Calculated properties

We ran the study of a defect (r2SCAN, against HSE06's band edges, with one trapped carrier's self-interaction removed) on Cl in an interstitial position in BaSi6ON8 (Imm2, No. 44) and found that its E_f(defect) at EF = (EV + EC)/2 for the most favorable chemical potentials is 4.95 eV and its mid-gap formation enthalpy ΔHf of the Cl interstitial (Δμ_Cl = 0 relative to the element) is 1.91 eV.
When YZrSb (I4/mmm, No. 139) is calculated with r2SCAN, the ρ_calc is 6.57 g/cm³, the energy above the convex hull of competing phases is 15 meV/atom, the cohesion energy is 5.06 eV atom⁻¹ and the density of states at the Fermi level is 0.92 per eV per atom.
We ran r2SCAN on TiSbTe(100) (P4/nmm, No. 129) and found that its workfunction is 4.72 eV.
When CaYNiGa3 (I-4m2, No. 119) is calculated with PBEsol, the heat of formation is -0.61 eV atom⁻¹.
When MgCl2·2H2O(20-1) (C2/m, No. 12) is calculated with r2SCAN+rVV10, the surface energy per unit area is 0.24 J/m^2.
We ran PBEsol on the (001) surface of L10 PtZn (P4/mmm) and found that its surface energy per unit area is 1.87 J/m^2.
When 1T-HfSe2 (P-3m1, No. 164) is calculated with r2SCAN+D4, the B0 is 31 GPa.
When Na2Ba3O4 (R-3m, No. 166) is calculated with r2SCAN+rVV10, the heat of formation is -2.34 eV atom⁻¹.
When P2O5(10-2) (C2/c, No. 15) is calculated with r2SCAN, the surface energy per unit area is 0.60 J/m^2.
We ran r2SCAN on LiReO4 (P-1, No. 2) and found that its atomic volume is 14.4 Å³/atom. Measurements on it find a volume of 14.47 Å³/atom (diffraction).
We ran r2SCAN on Pd4HgZn2Bi (I4/mmm, No. 139) and found that its modulus of rigidity (G) is 18 GPa and its Young modulus is 51 GPa.
We ran r2SCAN+rVV10 on SrHg2In (Fm-3m, No. 225) and found that its ρ_calc is 9.67 g/cm³, its energy above the convex hull of competing phases is 12 meV/atom, its cohesion energy is 2.00 eV atom⁻¹ and its density of states at the Fermi level is 0.43 per eV per atom.